Calculated properties

r2SCAN run on TaRuIrCo (No. 47), -1.5% (100) biaxial strain finished: a-axis lattice constant = 3.827 Å, length of lattice vector b = 3.746 Å, c lattice constant = 3.799 Å, density ρ = 16.26 g/cm³, mean distance to the closest neighbouring atom = 2.667 Å, shortest Ir–neighbor distance in the first coordination shell = 2.667 Å
PBE+D3(BJ) run on W3MoSe2Te6 (Pm), -0.5% biaxial strain in the (001) plane finished: a-axis lattice constant = 6.213 Å, length of lattice vector b = 3.389 Å, c lattice constant = 13.38 Å, density ρ = 9.261 g/cm³, mean distance to the closest neighbouring atom = 2.643 Å, shortest Te–neighbor distance in the first coordination shell = 2.684 Å
PBE+U run on KGdW2O8 (No. 15) finished: a-axis lattice constant = 11.13 Å, length of lattice vector b = 10.79 Å, c lattice constant = 7.468 Å, conventional unit cell angle β = 130.6 deg [lab value: a = 10.652, b = 10.374, c = 7.582 Å (single crystal, single-crystal X-ray diffraction, on the paper's own axes)]
PBE run on BaSrIn2O5 (No. 9) finished: a-axis lattice constant = 17.36 Å, length of lattice vector b = 6.175 Å, c lattice constant = 5.979 Å, density ρ = 5.875 g/cm³, mean distance to the closest neighbouring atom = 2.212 Å, conventional unit cell angle β = 109.5 deg
r2SCAN run on NbAs2 (No. 12) finished: a-axis lattice constant = 9.371 Å, length of lattice vector b = 3.414 Å, c lattice constant = 7.838 Å, density ρ = 7.386 g/cm³, mean distance to the closest neighbouring atom = 2.609 Å, conventional unit cell angle β = 119.5 deg [lab value: a = 9.356, b = 3.383, c = 7.797 Å (powder X-ray diffraction, on the paper's own axes), density 7.41 g/cm³ (monoclinic)]
r2SCAN+D3(BJ) run on In4Ga4SSe7 (P3m1), -0.75% biaxial strain in the (0001) plane finished: a-axis lattice constant = 3.831 Å, c lattice constant = 33.10 Å, density ρ = 5.221 g/cm³, mean distance to the closest neighbouring atom = 2.523 Å, shortest Se–neighbor distance in the first coordination shell = 2.479 Å, longest center-to-vertex distance in the Se coordination polyhedron = 2.603 Å
PBE run on Ta3VO10 (No. 6), +1% (001) biaxial strain finished: a-axis lattice constant = 3.967 Å, length of lattice vector b = 3.855 Å, c lattice constant = 12.72 Å, density ρ = 6.434 g/cm³, mean distance to the closest neighbouring atom = 1.854 Å, shortest V–neighbor distance in the first coordination shell = 1.605 Å
PBE run on Mg10GeBi (No. 5), +2.4% (001) biaxial strain finished: a-axis lattice constant = 11.26 Å, length of lattice vector b = 5.620 Å, c lattice constant = 9.435 Å, density ρ = 3.100 g/cm³, mean distance to the closest neighbouring atom = 3.059 Å, shortest Bi–neighbor distance in the first coordination shell = 3.204 Å